Computed values

monoclinic WTa$_{5}$N$_{3}$ (Cm) (-2% equibiaxial strain in (100)) was studied in r2SCAN, where its volume equals 13 Å³/atom.

Within PBE, cubic InP (F$\bar{4}$3m) (+2% equibiaxial strain in (001)) is found to have a volume of 27 Å³/atom. Experiment gives unstrained InP (F-43m) a volume of 25.41 Å³/atom (diffraction).

monoclinic MoSTe (Cm) (+3% uniaxial strain parallel to [001]) was studied in LDA, where its volume equals 22 Å³/atom.

Pb6S3SeTe2 (C2/m) was studied in LDA, where its volume equals 28 Å³/atom.

Na2SeO4 (Fddd) was studied in SevenNet-l3i5 (machine-learned potential), where its volume equals 15 Å³/atom. In the lab, Na2SeO4 (Fddd) shows a volume of 13.94 Å³/atom (diffraction).

Within r2SCAN, W2Mo3 (C2/m) (-1.5% uniaxial strain along [100]) is found to have a volume of 16 Å³/atom.

Within MACE-MPA-0 (machine-learned potential), tetragonal AlGaScN$_{3}$ (I4mm) is found to have a volume of 10 Å³/atom.

orthorhombic SnZnLa (Ima2) (-1.6% uniaxial strain parallel to [010]) was studied in PBEsol, where its volume equals 25 Å³/atom.

Within PBEsol, tetragonal NbCoLa$_{2}$S$_{6}$ (P4/mmm) is found to have a volume of 19 Å³/atom.

Within SevenNet-l3i5 (machine-learned potential), Cs2PbSnI6 (P4/m) (at 4 GPa) is found to have a volume of 42 Å³/atom.

Within TPSS, orthorhombic ordered SnS$_{0.8}$Se$_{0.2}$ (Immm) (+2% equibiaxial strain in (001)) is found to have a volume of 26 Å³/atom.

Within r2SCAN, hexagonal SnSi$_{2}$ (P6/mmm) is found to have a volume of 20 Å³/atom.

Within PBE, orthorhombic Cu2GeSe3 (Imm2) is found to have a volume of 22 Å³/atom. In experiments on Cu2GeSe3 (Cc), the volume is 21.48 Å³/atom (293 K, diffraction).

rhombohedral InGaO$_{3}$ (R3c) was studied in PBEsol, where its volume equals 11 Å³/atom. In experiments on InGaO3 (P63/mmc), the volume is 11.42 Å³/atom (diffraction).

Within PBEsol+D3(BJ), cubic MgO (Fm$\bar{3}$m) is found to have a volume of 9 Å³/atom. As measured, MgO (Fm-3m) has a volume of 9.34 Å³/atom (296 K, diffraction).

Within PBEsol, rhombohedral Zn$_{3}$Cd$_{3}$BeSe$_{7}$ (R3m) is found to have a volume of 24 Å³/atom.